{"formula": "InS", "sg": "C2/m, #12", "measured": "InS (orthorhombic, Pnnm): density 5.2 g/cm³ (298 K)", "xc": "PBE+D3(BJ)", "lattice parameter a [angstrom]": 11.67, "b [angstrom]": 3.969, "c lattice constant [angstrom]": 4.243, "density [g/cm³]": 5.316, "avg. NN distance r_NN [angstrom]": 2.550, "lattice parameter β (conventional cell) [degrees]": 111.0}
{"formula": "MoO₃-II", "sg": "P2₁/m, #11", "measured": "MoO3 (orthorhombic layered, Pnma): band gap 3.0 eV", "xc": "HSE06@PBE", "theoretical widest band gap in the vicinity of the Fermi level [eV]": 3.345, "theoretical energy separation between the highest filled and lowest empty states [eV]": 3.345}
{"formula": "cubic TaC", "measured": "bulk modulus 330 GPa", "xc": "PET-OMAD-S (machine-learned potential)", "bulk modulus B [GPa]": 307}
{"formula": "Ni₂Co₂MoV", "sg": "C2, #5", "xc": "revPBE", "V/N [Å3/atom]": 12}
{"formula": "Au₄Ru", "sg": "R-3m, #166", "case": "(0001) biaxial strain ε = +1.5% (a {111} plane of the underlying cubic structure)", "xc": "WC", "near-Fermi-level density of states (DOS, window half-width ≈ 0.4 eV) [states/eV per atom]": 0.721, "spin polarization ratio near the Fermi energy [%]": -1.60, "highest spin moment of any atom [μ_B]": 0.785}
{"formula": "SiGeO₄", "sg": "P-4m2, #115", "case": "neutral Va_O center (next to 2 Ge), simulation box of 24 atoms", "xc": "HSE06@PBE", "theoretical widest band gap in the vicinity of the Fermi level [eV]": 2.601, "theoretical energy separation between the highest filled and lowest empty states [eV]": 2.601}
{"formula": "Al₂AsN", "sg": "Cm, #8", "case": "(0 1 0)-oriented surface, film thickness 3.6 Å", "xc": "r²SCAN", "VBM depth below vacuum [eV]": 5.8}
{"formula": "LiSbSe₂", "sg": "Cm, #8", "case": "(0 1 0)-oriented surface, film thickness 5.7 Å", "xc": "PBE", "VBM depth below vacuum [eV]": 5.1}